r2SCAN+D3(BJ)-ATM predicts that Bi3 O8 Sb1 in #2 (remark: doubtful: it includes the strain energy of another functional's geometry) has an E_f of -1.3 eV/atom.
PBEsol gives CdSe in Fm-3m (at 1 GPa) an incompressibility of 76 GPa. Measurements on CdSe (6-coordinate, Fm-3m) find a bulk modulus of 74 GPa (high-pressure phase).
PBEsol predicts that Na2 S2 Sc1 Se2 Y1 in #10 (remark: doubtful) has a conduction-band effective mass of 0.58 m_0.
LDA gives Mo1 Rh6 W1 in #187 a V/N of 14 Å^3/atom.
PBEsol predicts that Ga2 Sc1 Zn4 Zr1 in #187 has an elastic stiffness coefficient c33 of 149.9 GPa, an elastic stiffness coefficient c44 of 46.94 GPa, a Hill-averaged Poisson ratio of 0.329, an isotropic aggregate V_P of 4.652 km/s, a transverse elastic wave velocity in the polycrystal of 2.350 km/s and a Debye temperature from elastic wave velocities of 309.1 K.
revTPSS predicts that Sr2YLaIr in P4/mmm has a N(E) within ~0.2 eV of E_F of 1.017 states/eV per atom.
MACE-MPA-0 (machine-learned potential) predicts that Al1 In1 N3 Sc1 in #10 (remark: without LO-TO splitting) has an ω_max(Γ) of 617 cm-1.
PBEsol gives palmierite-type Ba3V2O8 (at 12 GPa) a lowest zone-center optical phonon frequency (negative if imaginary) of 51.65 cm-1, a mean clamped-ion dielectric constant of 4.352, a static refractive index n(0) averaged over directions of 2.086 and a linear birefringence (e-ray index minus o-ray index) of 0.015.
MS-PBEl predicts that Nb1 Pt1 Ru2 in #123 has an E_f of -0.5 eV/atom.
HSE06 predicts that TiSi2C3 in P63mc (+3% uniaxial strain along [0001]) has a calculated E_g^dir of 2.183 eV.
PBEsol predicts that CsRbK2BeAs2 in R3m (remark: doubtful) has a total (electronic + ionic) dielectric constant of 9.
PBEsol gives Co1 Ir3 S4 Sb4 in #146 a V/N of 18 Å^3/atom.
PBEsol predicts that Bi1 Sb1 Sc2 in #194 ((0001) in-plane biaxial strain of +1%) has a N(E) within ~0.2 eV of E_F of 0.236 states/eV per atom, an E(ε) − E(0) of 1.604 meV atom⁻¹ and an average in-plane stress (tensile positive) of 0.955 GPa.
BEEF-vdW gives ScPtGa in P63/mmc (remark: without LO-TO splitting) an ω_max(Γ) of 271 cm-1.
rVV10 gives O3 S1 in #14 ((010) in-plane biaxial strain of +2%) a calculated E_g of 4.8 eV.
vdW-DF-cx gives MoPt2Zn in P4/mmm (on the lattice of MoRh2Zn) a N(E) within ~0.2 eV of E_F of 0.616 states/eV per atom and a ⟨v_F⟩ of 4.159 10⁵ m/s.
BLYP gives IrPd3Al4 in P4/mmm a N(E) within ~0.2 eV of E_F of 0.269 states/eV per atom.
PBEsol gives Al3 Au6 Nb2 Ta1 in #65 a Debye temperature from elastic wave velocities of 260.7 K.
MGGAC predicts that Al2 Ru1 Ti1 in #216 has a directionally averaged hole effective mass (harmonic mean) of 0.592 m_0.
TASK gives S1 Se1 Zn2 in #156 (+1% biaxial strain parallel to (0001), zero out-of-plane strain) a calculated E_g of 3.1 eV.
HSE06 gives Al1 Ni3 in #139 a V/N of 11 Å^3/atom.
HSE06 predicts that Mo5 Zr1 in #65 (remark: doubtful: the k-mesh, or the interpolation on it, may be too coarse) has a N(E) within ~0.2 eV of E_F of 0.381 states/eV per atom.
PBEsol gives TiNH in F-43m (on the lattice of ZrNH) (remark: without LO-TO splitting) an ω_max(Γ) of 826 cm-1.
r2SCAN+SOC gives Ge1 In2 La3 in #164 an E_f of -0.7 eV/atom.
PBEsol gives Li3 P1 S4 in #215 (remark: without LO-TO splitting) an ω_max(Γ) of 570 cm-1.
evGW0@PBEsol predicts that TeO3 in R-3c (-4.5% biaxial strain in the (11-20) plane) has a calculated E_g of 3.9 eV. Experimentally, unstrained TeO3 (VF3-type rhombohedral (phase I, beta-TeO3), R-3c) has a band gap of 3.25 eV (powder).
LDA gives Ag1 S2 Sc1 in #164 a V/N of 18 Å^3/atom.
HSE06 gives ZnZrTa in Cmme (on the lattice of MgZrTa) a N(E) within ~0.2 eV of E_F of 0.878 states/eV per atom.
PET-OMAD-S (machine-learned potential) gives Ba1 Li4 Sb2 in #166 (remark: without LO-TO splitting) an ω_max(Γ) of 369 cm-1.
MACE-MPA-0 (machine-learned potential) predicts that Ag1 W5 in #65 ((001) in-plane biaxial strain of -2%) has a V/N of 16 Å^3/atom.
r²SCAN predicts that Ga1 Hf1 Zn2 in #22 has a V/N of 17 Å^3/atom.
r²SCAN predicts that La3P2Se in Immm has a lowest zone-center optical phonon frequency (negative if imaginary) of 92.29 cm-1.